Calculated properties

crystal & symmetry & case & experiment & functional & remark & result \\
\hline
perovskite-type SrTiO3 co-doped on the Ti sublattice with 1 Zn and 2 Nb per 4 formula units & - & lowest-energy configuration found, zero stress, space group P1, pseudocubic axes with a ≤ b ≤ c & - & r2SCAN+rVV10 & not checked against measurements & lattice parameter along the a axis 3.957 Å; b lattice parameter 3.976 Å; unit cell parameter c 3.985 Å; Vf.u. 62.68 Å^3; average inter-octahedral bond angle at the shared anions 164.6 degrees; max(abs(α − 90°), abs(β − 90°), abs(γ − 90°)) 0.2 degrees \\
boron-doped GaN, hexagonal BN-like polymorph with planarity enforced, 8.33% cation-site doping & - & -1% biaxial strain relative to the wurtzite phase's (0001) plane, one Ga44B4N48 SQS cell & - & r2SCAN & not checked against measurements & cell parameter a 3.100 Å; c lattice parameter 5.434 Å \\
Hf2Pd & I4/mmm & - & a = 3.251, c = 11.061 Å (X-ray powder diffraction) & RPBE & - & unit-cell edge length a 3.307 Å; unit-cell parameter c 11.037 Å \\
Ca-substituted wurtzite ZnO (16.7% cation-site substitution) & - & zero stress, one Zn40Ca8O48 special quasirandom structure (SQS) & - & HSE06 & not checked against measurements & cell parameter a 3.337 Å; c lattice parameter 5.261 Å \\
perovskite LaAlO3 & - & (001) film at 0% biaxial strain, space group P-1, pseudocubic axes a ≤ b & - & PBEsol & not checked against measurements; its symmetry isn't settled & lattice parameter along the a axis 3.779 Å; b lattice parameter 3.779 Å; unit cell parameter c 3.783 Å; Vf.u. 54.03 Å^3; average inter-octahedral bond angle at the shared anions 168.2 degrees; max(abs(α − 90°), abs(β − 90°), abs(γ − 90°)) 0.2 degrees \\
polar orthorhombic HfO2 (space group 29) with cation-site Sc at 6.25% and compensating O vacancies on 1.56% of the O sublattice & - & (111) epitaxial film, -1% biaxial strain, alloy modeled by one Hf30Sc2O63 SQS & - & r2SCAN+rVV10 & not checked against measurements & cell parameter a 5.198 Å; unit-cell parameter b 4.996 Å; c lattice parameter 5.048 Å \\
CaAuIn & Pnma & axes b < a < c & a = 7.382, b = 4.594, c = 8.394 Å (diffraction, on the paper's own axes) & r2SCAN & - & unit-cell edge length a 7.379 Å; b-axis lattice constant 4.627 Å; unit-cell parameter c 8.399 Å \\
Er-substituted wurtzite AlN (33.3% cation-site substitution) & - & zero stress, one Al32Er16N48 special quasirandom structure (SQS) & - & LDA & not checked against measurements & cell parameter a 3.311 Å; c lattice parameter 5.096 Å \\
Mg and Sn co-doped wurtzite GaN (8.33% and 8.33% of cation sites, respectively) & - & zero stress, one Ga40Mg4Sn4N48 special quasirandom structure (SQS) & - & PBEsol & not checked against measurements & cell parameter a 3.224 Å; c lattice parameter 5.233 Å \\
Mg and Hf co-doped wurtzite AlN (8.33% and 8.33% of cation sites, respectively) & - & (0001) epitaxial film, +3% biaxial strain, alloy modeled by one Al40Mg4Hf4N48 SQS & - & PBEsol & not checked against measurements & cell parameter a 3.275 Å; c lattice parameter 4.861 Å \\
polar orthorhombic HfO2 (space group 29) with cation-site Er at 6.25% and compensating O vacancies on 1.56% of the O sublattice & - & (001) epitaxial film, 0% biaxial strain, alloy modeled by one Hf30Er2O63 SQS & - & PBEsol & not checked against measurements & cell parameter a 5.240 Å; unit-cell parameter b 5.032 Å; c lattice parameter 5.070 Å \\
gadolinium-doped zinc blende Al0.83Sc0.17N, 2.08 at.% on the cation sublattice & - & zero stress, one Al39Sc8GdN48 special quasirandom structure (SQS) & - & r2SCAN+rVV10 & not checked against measurements & cell parameter a 4.468 Å \\
zinc-blende-type Zn0.67Mg0.33O alloyed with Sn, with cation-site fractions of 2.08% Sn and 2.08% compensating vacancies & - & zero stress, one Zn30Mg16SnO48 special quasirandom structure (SQS) & - & r2SCAN+rVV10 & not checked against measurements & cell parameter a 4.554 Å \\
orthorhombic Pca2_1 ZrO2 with La and Ce on 12.5% and 6.25% of the cation sites and compensating V_O on 3.12% of the O sites & - & zero stress, one Zr26La4Ce2O62 special quasirandom structure (SQS) & - & r2SCAN & not checked against measurements; the polar phase is strongly distorted & cell parameter a 5.313 Å; unit-cell parameter b 5.197 Å; c lattice parameter 5.201 Å \\
titanium carbosilicide & P63/mmc & - & a = 3.066 Å (powder, X-ray diffraction) & r2SCAN & - & unit-cell edge length a 3.067 Å; unit-cell parameter c 17.681 Å; formation energy (against diamond) -0.97 eV per atom \\
GaN & P63mc & wurtzite structure & - & RPBE & - & unit-cell edge length a 3.245 Å; unit-cell parameter c 5.286 Å \\
polar orthorhombic Hf0.5Zr0.5O2 (space group 29) with cation-site Gd at 12.5% and compensating O vacancies on 3.12% of the O sublattice & - & (001) epitaxial film, +2% biaxial strain, alloy modeled by one Hf14Zr14Gd4O62 SQS & - & LDA & not checked against measurements & cell parameter a 5.310 Å; unit-cell parameter b 5.144 Å; c lattice parameter 5.020 Å \\
zinc blende Ga0.75Sc0.25N with Y on 12.5% of the cation sites & - & stress-free, one quasi-random Ga30Sc12Y6N48 cell & - & PBEsol & not checked against measurements & cell parameter a 4.674 Å \\
polar orthorhombic Hf0.5Zr0.5O2 (space group 29) with cation-site Be at 3.12% and compensating O vacancies on 1.56% of the O sublattice & - & (111) epitaxial film, -2% biaxial strain, alloy modeled by one Zr16Hf15BeO63 SQS & - & r2SCAN+rVV10 & not checked against measurements & cell parameter a 5.209 Å; unit-cell parameter b 5.002 Å; c lattice parameter 5.040 Å \\
zb-GaN:Zn,Ta with Zn on 4.17% and Ta on 2.08% of cation sites & - & zero stress, one Ga45Zn2TaN48 special quasirandom structure (SQS) & - & PBEsol & not checked against measurements & cell parameter a 4.510 Å \\
Y-substituted wurtzite AlN (33.3% cation-site substitution) & - & (0001) epitaxial film, +2% biaxial strain, alloy modeled by one Al32Y16N48 SQS & - & LDA & not checked against measurements & cell parameter a 3.391 Å; c lattice parameter 4.989 Å \\
TiO2 (rutile) & - & (101) film strained 25% of the way to the lattice of IrO2, space group P21/c, the ideal rutile cell's axes & - & PBEsol & not checked against measurements; its symmetry isn't settled & lattice parameter along the a axis 4.603 Å; b lattice parameter 4.563 Å; unit cell parameter c 2.941 Å; Vf.u. 30.89 Å^3; max(abs(α − 90°), abs(β − 90°), abs(γ − 90°)) 0.1 degrees \\
layered hexagonal (held flat) AlN with Gd on 8.33% of the cation sites & - & clamped to the wurtzite phase's (0001) plane at -2% biaxial strain, one quasi-random Al44Gd4N48 cell & - & r2SCAN+rVV10 & not checked against measurements & cell parameter a 3.105 Å; c lattice parameter 4.740 Å \\
wurtzite ZnO with uncompensated vacancies on 4.17% of the O sites & - & stress-free, Zn48O46 cell & - & PBEsol & not checked against measurements & cell parameter a 3.209 Å; c lattice parameter 5.170 Å \\